## Ga1 W1 Zn2 (P4/mmm)
HSE results
mean atomic volume: 14.5 Å3/atom

## TiWCoCu (Pmmm), +1% uniaxial strain along [001]
HSE results
mean atomic volume: 13.2 Å3/atom

## NiSn (Pmmn)
GGA-PBEsol results
mean atomic volume: 16.3 Å3/atom
measured: NiSn (P63/mmc): volume 18.18 Å³/atom (diffraction)

## Gd6 O12 Te1 (R-3)
SOGGA11 results
mean atomic volume: 14.6 Å3/atom

## Ca3N2 (P63/mmc)
PET-OMAD-S (machine-learned potential) results
mean atomic volume: 18.6 Å3/atom

## Ag1 Cu1 Sn1 Y2 (Amm2), at 4 GPa
r2SCAN+SOC results
mean atomic volume: 21.4 Å3/atom

## Au1 V1 Zr1 (P4/nmm), at 2.5 GPa
DFT-LDA results
mean atomic volume: 16.6 Å3/atom

## Ba1 Ca1 O4 Pd1 (P2/m)
r2SCAN+D3(BJ)-ATM results
mean atomic volume: 16.5 Å3/atom

## Nb1 Rb1 Se4 Tl2 (I-42m), at 2 GPa
MACE-MPA-0 (machine-learned potential) results
mean atomic volume: 30.1 Å3/atom

## Mg2 Pd2 Sc1 (P-3m1)
SCAN+rVV10 results
mean atomic volume: 19.0 Å3/atom

## C2 Si1 Ta1 (P63mc)
GGA-PBEsol results
mean atomic volume: 12.1 Å3/atom

## Ag1 Al2 Na1 S2 Te2 (C2)
MACE-MPA-0+D3(BJ) (machine-learned potential) results
mean atomic volume: 25.2 Å3/atom